Calculated properties

PET-OMat-S (machine-learned potential) gives Al4CoZnO8 in F-43m (remark: without LO-TO splitting) a highest-frequency Γ mode without LO–TO splitting of 742 cm⁻¹.

HSE06 predicts that HfTi3CN3 in P4/mmm (remark: without LO-TO splitting) has a highest-frequency Γ mode without LO–TO splitting of 737 cm⁻¹.

SOGGA predicts that Pd3Ir in Pm-3m (remark: without LO-TO splitting) has a highest-frequency Γ mode without LO–TO splitting of 237 cm⁻¹.

PBEsol predicts that In2Si2O7 in C2/m (+1% uniaxial strain along [001]) (remark: without LO-TO splitting) has a highest-frequency Γ mode without LO–TO splitting of 1127 cm⁻¹. In experiments on unstrained In2Si2O7 (C2/m), the highest zone-centre phonon is 1175 cm⁻¹ (infrared spectroscopy).

PBEsol predicts that CaSO4 (calcium sulphate) in I4_1/a (using the CaSeO4 cell parameters) (remark: without LO-TO splitting) has a highest-frequency Γ mode without LO–TO splitting of 1051 cm⁻¹. In the lab, unstrained CaSO4 (Cmcm) shows a highest zone-centre phonon of 1160 cm⁻¹ (Raman).

AM05 gives galena (PbS) in Fm-3m (+0.5% biaxial strain in the (110) plane) (remark: without LO-TO splitting) a highest-frequency Γ mode without LO–TO splitting of 84 cm⁻¹. When unstrained PbS (Fm-3m) is measured, the highest zone-centre phonon is 65.04 cm⁻¹ (300 K, zone-centre TO phonon).

PET-OMat-S (machine-learned potential) predicts that LiZnAs (lithium zinc arsenide) in P6_3mc (remark: without LO-TO splitting) has a highest-frequency Γ mode without LO–TO splitting of 291 cm⁻¹.

r2SCAN gives InCd2AgSe4 in I-42m (remark: without LO-TO splitting) a highest-frequency Γ mode without LO–TO splitting of 205 cm⁻¹.

SevenNet-l3i5 (machine-learned potential) gives VPbF6 in R-3m (remark: without LO-TO splitting) a highest-frequency Γ mode without LO–TO splitting of 575 cm⁻¹.

PET-OMat-S (machine-learned potential) predicts that MoW4N5 in P-6m2 (remark: without LO-TO splitting) has a highest-frequency Γ mode without LO–TO splitting of 465 cm⁻¹.

MACE-MPA-0 (machine-learned potential) predicts that ZnHgSSe in P6_3mc (remark: without LO-TO splitting) has a highest-frequency Γ mode without LO–TO splitting of 296 cm⁻¹.

SevenNet-l3i5 (machine-learned potential) gives Ni2CeMgP2 in P-3m1 (remark: without LO-TO splitting) a highest-frequency Γ mode without LO–TO splitting of 305 cm⁻¹.

MACE-MPA-0+D3(BJ) (machine-learned potential) gives As2TeO6 in Cmce (remark: without LO-TO splitting) a highest-frequency Γ mode without LO–TO splitting of 710 cm⁻¹.

MACE-MPA-0 (machine-learned potential) gives Zr5IrGa2 in I4/mmm (remark: without LO-TO splitting) a highest-frequency Γ mode without LO–TO splitting of 183 cm⁻¹.

HSE06 gives Zr4Mg5 in I4/mmm (remark: without LO-TO splitting) a highest-frequency Γ mode without LO–TO splitting of 243 cm⁻¹.

LDA predicts that PtCo in P4/nmm (remark: without LO-TO splitting) has a highest-frequency Γ mode without LO–TO splitting of 274 cm⁻¹.

Stillinger-Weber (force field) gives Zn5Hg3S6Se2 in P3m1 (remark: without LO-TO splitting) a highest-frequency Γ mode without LO–TO splitting of 453 cm⁻¹.

PBEsol predicts that Sn6AgPd in P-1 (remark: without LO-TO splitting) has a highest-frequency Γ mode without LO–TO splitting of 181 cm⁻¹.

SevenNet-l3i5 (machine-learned potential) predicts that Al2Ga3InCo6 in Cm (remark: without LO-TO splitting) has a highest-frequency Γ mode without LO–TO splitting of 332 cm⁻¹.

EAM (force field) predicts that Fe3Pt in Immm (remark: without LO-TO splitting) has a highest-frequency Γ mode without LO–TO splitting of 329 cm⁻¹.

MACE-MPA-0 (machine-learned potential) gives Al6NiRuTi4 in Imm2 (remark: without LO-TO splitting) a highest-frequency Γ mode without LO–TO splitting of 343 cm⁻¹.

PBEsol gives SrVFeP2 in I-4m2 (remark: without LO-TO splitting) a highest-frequency Γ mode without LO–TO splitting of 408 cm⁻¹.

HSE12s predicts that SnAlCuSc in Pmmm (remark: without LO-TO splitting) has a highest-frequency Γ mode without LO–TO splitting of 309 cm⁻¹.

MACE-MPA-0 (machine-learned potential) predicts that Ir3PuB2 in P6/mmm (+1.6% equibiaxial strain in (0001)) (remark: without LO-TO splitting) has a highest-frequency Γ mode without LO–TO splitting of 629 cm⁻¹.

HSE06 predicts that TiPo in P63/mmc (remark: without LO-TO splitting) has a highest-frequency Γ mode without LO–TO splitting of 243 cm⁻¹.

PBEsol gives K2CdZnF6 in Fm-3m (remark: without LO-TO splitting) a highest-frequency Γ mode without LO–TO splitting of 522 cm⁻¹.

PBEsol predicts that ZnPb4S2Se3 in R-3m (remark: without LO-TO splitting) has a highest-frequency Γ mode without LO–TO splitting of 231 cm⁻¹.

SevenNet-0 (machine-learned potential) gives Ni12CoFe3 in P4/mmm (remark: without LO-TO splitting) a highest-frequency Γ mode without LO–TO splitting of 297 cm⁻¹.

MACE-MPA-0 (machine-learned potential) gives Ti3Pd13 in P-6m2 (remark: without LO-TO splitting) a highest-frequency Γ mode without LO–TO splitting of 216 cm⁻¹.

PBEsol predicts that TiSiC2 in P63mc (on the lattice of HfSiC2) (remark: without LO-TO splitting) has a highest-frequency Γ mode without LO–TO splitting of 683 cm⁻¹.

SevenNet-0 (machine-learned potential) gives Pd3Ir2Co in R32 (remark: without LO-TO splitting) a highest-frequency Γ mode without LO–TO splitting of 192 cm⁻¹.

SevenNet-0 (machine-learned potential) gives Sb4SiSe8 in F-43m (remark: without LO-TO splitting) a highest-frequency Γ mode without LO–TO splitting of 328 cm⁻¹.